HSE06+D3(BJ) gives Zr_Bi (site 4 of 5) in Bi5SbTe9 [P3m1, no. 156] (1 out of 15) a theoretical maximum bandgap in the neighbourhood of the Fermi energy of 0.738 eV, a theoretical HOMO-LUMO gap of 0.000 eV, a total spin magnetic moment of the cell of 1 μ_B and a maximum local spin moment of 0.218 μ_B.
When MgV2O4 (I41/amd) is measured, the ordered moment is 0.7 μB (for V, neutron diffraction). r2SCAN+D3(BJ)-ATM predicts that MgV2O4 [I41/amd, no. 141] (remark: not the ground state) has a density of states within about 0.4 eV of the Fermi energy of 0.511 states/eV per atom, a degree of spin polarisation around E_F of 99.44 % and a maximum local spin moment of 1.644 μ_B.
PET-MAD-S 1.6 (machine-learned potential) gives neutral V_Sb in Y5Ir2Sb [Fmmm, no. 69] (32-atom supercell, elemental reference states) an E_form of 3.35 eV.
rVV10 predicts that a sheet of ZrSnSe4 [Pmn21] (2 layers) has a density of states within about 0.2 eV of the Fermi energy of 0.321 states/eV per atom.
HSE06 hybrid DFT predicts that CaBi2O4(0 1 0) surface [Fdd2, no. 43] (14.9 Å slab) (remark: doubtful: it includes the strain energy of another functional's geometry) has a surface energy γ of 0.40 J m-2.
HSE06 hybrid DFT predicts that Zr-site vanadium in HfZrIr6 [P4/mmm, no. 123] (1 out of 4) has a density of states within about 0.4 eV of the Fermi energy of 0.474 states/eV per atom.
r2SCAN meta-GGA gives NaCl-type YSb(0 0 1) surface (15.3 Å slab) a surface energy γ of 0.60 J m-2.
DFT (PBEsol) predicts that Co3Cu2Al8(1 1 0) surface [Cmmm, no. 65] (19.6 Å slab) has a density of states within about 0.2 eV of the Fermi energy of 0.394 states/eV per atom.
DFT (PBEsol) gives neutral V_Pd (site 5 of 5) in ScPd14Ag [P4/mmm, no. 123] (32-atom supercell, elemental reference states) an E_form of 1.48 eV.
AM05 gives Ir_Pt in LiLaPtSn [F-43m, no. 216] (1 out of 8) (remark: doubtful: it includes the strain energy of another functional's geometry) a substitution energy E_sub of 1.26 eV.
TASK predicts that PtTeCl2 [P-1, no. 2] (remark: doubtful) has a hole effective mass m_h* harmonically averaged over directions of 1.377 m_e.
DFT (PBEsol) predicts that ZnCd3SSe2Te [Amm2] has a compression modulus of 52 GPa.